r2SCAN+rVV10 predicts that Ba2MgSbAs (Cmc21, #36) has a pressure coefficient of the band gap dE_g/dP of -49.8 meV/GPa, a calculated ∂Eg/∂(ln V) of 1.63 eV, a calculated direct band gap deformation potential ∂Eg,dir/∂ln V of 0.96 eV and a bulk modulus under hydrostatic loading of 32.7 GPa.

r²SCAN gives Sr2Cu5F14 (C2/c) a pressure coefficient of the band gap dE_g/dP of 4.5 meV/GPa, a calculated ∂Eg/∂(ln V) of -0.30 eV, a calculated direct band gap deformation potential ∂Eg,dir/∂ln V of -0.14 eV, a log-log slope of magnetic moment versus volume of 0.01 and a bulk modulus under hydrostatic loading of 65.8 GPa.

r2SCAN+U predicts that Nd4V5Si4O22 (P-1, #2) (remark: 4f levels left out; 4f moments left out) has a pressure coefficient of the band gap dE_g/dP of -15.0 meV/GPa, a calculated ∂Eg/∂(ln V) of 2.50 eV, a calculated direct band gap deformation potential ∂Eg,dir/∂ln V of 1.53 eV, a log-log slope of magnetic moment versus volume of 0.09 and a bulk modulus under hydrostatic loading of 166 GPa.

r2SCAN+rVV10 gives C6H10N8O12Sr (C2/c, #15) a pressure coefficient of the band gap dE_g/dP of -91.8 meV/GPa, a calculated ∂Eg/∂(ln V) of 2.49 eV, a calculated direct band gap deformation potential ∂Eg,dir/∂ln V of 2.49 eV and a bulk modulus under hydrostatic loading of 27.1 GPa.

r2SCAN+rVV10 predicts that IrTe6I3 (R-3c) has a pressure coefficient of the band gap dE_g/dP of -63.7 meV/GPa, a calculated ∂Eg/∂(ln V) of 1.21 eV, a calculated direct band gap deformation potential ∂Eg,dir/∂ln V of 1.21 eV and a bulk modulus under hydrostatic loading of 18.9 GPa.

r2SCAN+rVV10 gives Y3NTe3 (P21/c, #14) a pressure coefficient of the band gap dE_g/dP of -48.1 meV/GPa, a calculated ∂Eg/∂(ln V) of 2.60 eV, a calculated direct band gap deformation potential ∂Eg,dir/∂ln V of 2.67 eV and a bulk modulus under hydrostatic loading of 54.2 GPa.

r2SCAN+rVV10 predicts that SrTeSe3 (Pnma, #62) has a pressure coefficient of the band gap dE_g/dP of -1.5 meV/GPa, a calculated ∂Eg/∂(ln V) of 0.07 eV, a calculated direct band gap deformation potential ∂Eg,dir/∂ln V of 0.82 eV and a bulk modulus under hydrostatic loading of 50.3 GPa.

r2SCAN+rVV10 predicts that CuIn2PSe2 (I-4m2, #119) has a pressure coefficient of the band gap dE_g/dP of 55.9 meV/GPa, a calculated ∂Eg/∂(ln V) of -3.71 eV, a calculated direct band gap deformation potential ∂Eg,dir/∂ln V of -3.71 eV and a bulk modulus under hydrostatic loading of 66.3 GPa.

r²SCAN predicts that stringhamite (CaCuSiO4·H2O) has a pressure coefficient of the band gap dE_g/dP of 12.4 meV/GPa, a calculated ∂Eg/∂(ln V) of -1.17 eV, a calculated direct band gap deformation potential ∂Eg,dir/∂ln V of -1.22 eV, a log-log slope of magnetic moment versus volume of -0.05 and a bulk modulus under hydrostatic loading of 94.2 GPa.

r2SCAN+rVV10 predicts that Tl4HgBr6 (P4/mnc, #128) has a pressure coefficient of the band gap dE_g/dP of -132 meV/GPa, a calculated ∂Eg/∂(ln V) of 2.97 eV, a calculated direct band gap deformation potential ∂Eg,dir/∂ln V of 2.97 eV and a bulk modulus under hydrostatic loading of 22.4 GPa.

r2SCAN+U predicts that CuCrF5 (C2/m, #12) has a pressure coefficient of the band gap dE_g/dP of -4.8 meV/GPa, a calculated ∂Eg/∂(ln V) of 0.33 eV, a calculated direct band gap deformation potential ∂Eg,dir/∂ln V of 0.29 eV, a log-log slope of magnetic moment versus volume of 0.07 and a bulk modulus under hydrostatic loading of 69.2 GPa.

r²SCAN predicts that Cu2HgSiSe2S2 (C2, #5) has a pressure coefficient of the band gap dE_g/dP of 39.4 meV/GPa, a calculated ∂Eg/∂(ln V) of -2.87 eV, a calculated direct band gap deformation potential ∂Eg,dir/∂ln V of -2.87 eV and a bulk modulus under hydrostatic loading of 72.8 GPa.

r2SCAN+U gives rhombohedral cobalt hexafluorozirconate a pressure coefficient of the band gap dE_g/dP of 32.4 meV/GPa, a calculated ∂Eg/∂(ln V) of -0.24 eV, a calculated direct band gap deformation potential ∂Eg,dir/∂ln V of 0.22 eV, a log-log slope of magnetic moment versus volume of 0.00 and a bulk modulus under hydrostatic loading of 7.6 GPa.

r2SCAN+U gives Ba5Y8Ni4O21 (I4/m) a pressure coefficient of the band gap dE_g/dP of -17.4 meV/GPa, a calculated ∂Eg/∂(ln V) of 2.32 eV, a calculated direct band gap deformation potential ∂Eg,dir/∂ln V of 2.21 eV, a log-log slope of magnetic moment versus volume of 0.01 and a bulk modulus under hydrostatic loading of 133 GPa.

r²SCAN gives NaNb3O8 (Ibam) a pressure coefficient of the band gap dE_g/dP of 2.8 meV/GPa, a calculated ∂Eg/∂(ln V) of -0.52 eV, a calculated direct band gap deformation potential ∂Eg,dir/∂ln V of -0.89 eV and a bulk modulus under hydrostatic loading of 187 GPa.

r²SCAN predicts that SrHCl3 (P21/c) has a pressure coefficient of the band gap dE_g/dP of 88.8 meV/GPa, a calculated ∂Eg/∂(ln V) of -2.39 eV and a bulk modulus under hydrostatic loading of 26.9 GPa.

r²SCAN predicts that Sr5AgO6 (C2/m, #12) has a pressure coefficient of the band gap dE_g/dP of -5.2 meV/GPa, a calculated ∂Eg/∂(ln V) of 0.46 eV, a calculated direct band gap deformation potential ∂Eg,dir/∂ln V of 0.44 eV, a log-log slope of magnetic moment versus volume of 0.25 and a bulk modulus under hydrostatic loading of 89.0 GPa.

Experiment gives LaN (Fm-3m) a bulk modulus of 135.5 GPa (powder, high-pressure XRD). r²SCAN predicts that rock-salt lanthanum nitride has a pressure coefficient of the band gap dE_g/dP of -42.2 meV/GPa, a calculated ∂Eg/∂(ln V) of 5.54 eV, a calculated direct band gap deformation potential ∂Eg,dir/∂ln V of 5.54 eV and a bulk modulus under hydrostatic loading of 131 GPa.

r²SCAN predicts that Pb2CrO5 (C2/m) has a pressure coefficient of the band gap dE_g/dP of -131 meV/GPa, a calculated ∂Eg/∂(ln V) of 5.24 eV, a calculated direct band gap deformation potential ∂Eg,dir/∂ln V of 2.51 eV and a bulk modulus under hydrostatic loading of 39.9 GPa.

r2SCAN+rVV10 gives Cs3GaS3 (C2/m) a pressure coefficient of the band gap dE_g/dP of 190 meV/GPa, a calculated ∂Eg/∂(ln V) of -3.36 eV, a calculated direct band gap deformation potential ∂Eg,dir/∂ln V of -3.36 eV and a bulk modulus under hydrostatic loading of 17.7 GPa.

r2SCAN+rVV10 predicts that C20H24N2O14Rb2 (P-1) has a pressure coefficient of the band gap dE_g/dP of -121 meV/GPa, a calculated ∂Eg/∂(ln V) of 2.15 eV, a calculated direct band gap deformation potential ∂Eg,dir/∂ln V of 1.01 eV and a bulk modulus under hydrostatic loading of 17.8 GPa.

r²SCAN predicts that CsHf2(AsO4)3 (R-3c, #167) has a pressure coefficient of the band gap dE_g/dP of 56.9 meV/GPa, a calculated ∂Eg/∂(ln V) of -5.02 eV, a calculated direct band gap deformation potential ∂Eg,dir/∂ln V of -5.02 eV and a bulk modulus under hydrostatic loading of 88.2 GPa.

r²SCAN gives Ca2AgF6 (P-1) a pressure coefficient of the band gap dE_g/dP of -47.7 meV/GPa, a calculated ∂Eg/∂(ln V) of 3.28 eV, a calculated direct band gap deformation potential ∂Eg,dir/∂ln V of 2.64 eV, a log-log slope of magnetic moment versus volume of 0.15 and a bulk modulus under hydrostatic loading of 68.8 GPa.

r²SCAN predicts that Ba2CdB6O12 (R-3, #148) has a pressure coefficient of the band gap dE_g/dP of 72.0 meV/GPa, a calculated ∂Eg/∂(ln V) of -3.93 eV, a calculated direct band gap deformation potential ∂Eg,dir/∂ln V of -6.05 eV and a bulk modulus under hydrostatic loading of 54.5 GPa.

r2SCAN+rVV10 predicts that C12H12CdCl2N2O2 (P-1, #2) has a pressure coefficient of the band gap dE_g/dP of -155 meV/GPa, a calculated ∂Eg/∂(ln V) of 3.35 eV, a calculated direct band gap deformation potential ∂Eg,dir/∂ln V of 1.68 eV and a bulk modulus under hydrostatic loading of 21.6 GPa.

r2SCAN+rVV10 gives BaAg2HfS4 (I222) a pressure coefficient of the band gap dE_g/dP of -72.2 meV/GPa, a calculated ∂Eg/∂(ln V) of 3.02 eV, a calculated direct band gap deformation potential ∂Eg,dir/∂ln V of 3.39 eV and a bulk modulus under hydrostatic loading of 41.9 GPa.

r²SCAN gives Sr2FeH6 (Fm-3m) a pressure coefficient of the band gap dE_g/dP of 11.3 meV/GPa, a calculated ∂Eg/∂(ln V) of -0.62 eV, a calculated direct band gap deformation potential ∂Eg,dir/∂ln V of -1.04 eV and a bulk modulus under hydrostatic loading of 55.0 GPa.

r2SCAN+rVV10 gives ScPSe4 (C2/m, #12) a pressure coefficient of the band gap dE_g/dP of -16.6 meV/GPa, a calculated ∂Eg/∂(ln V) of 0.35 eV, a calculated direct band gap deformation potential ∂Eg,dir/∂ln V of 0.65 eV and a bulk modulus under hydrostatic loading of 21.0 GPa.

r²SCAN gives tetragonal cesium hydrogen difluoride a pressure coefficient of the band gap dE_g/dP of 72.3 meV/GPa, a calculated ∂Eg/∂(ln V) of -1.66 eV, a calculated direct band gap deformation potential ∂Eg,dir/∂ln V of -1.66 eV and a bulk modulus under hydrostatic loading of 23.0 GPa.

r2SCAN+U predicts that Ba3CaCo2O8 (P-3m1, #164) has a pressure coefficient of the band gap dE_g/dP of -10.7 meV/GPa, a calculated ∂Eg/∂(ln V) of 0.84 eV, a calculated direct band gap deformation potential ∂Eg,dir/∂ln V of 0.56 eV, a log-log slope of magnetic moment versus volume of 0.06 and a bulk modulus under hydrostatic loading of 79.0 GPa.

r2SCAN+rVV10 predicts that AgGaGeTe4 (I-4) has a pressure coefficient of the band gap dE_g/dP of -101 meV/GPa, a calculated ∂Eg/∂(ln V) of 3.42 eV, a calculated direct band gap deformation potential ∂Eg,dir/∂ln V of -1.26 eV and a bulk modulus under hydrostatic loading of 33.7 GPa.

r2SCAN+rVV10 predicts that K3AsSe3 (P213) has a pressure coefficient of the band gap dE_g/dP of 1.0 meV/GPa, a calculated ∂Eg/∂(ln V) of -0.02 eV, a calculated direct band gap deformation potential ∂Eg,dir/∂ln V of 0.02 eV and a bulk modulus under hydrostatic loading of 16.8 GPa.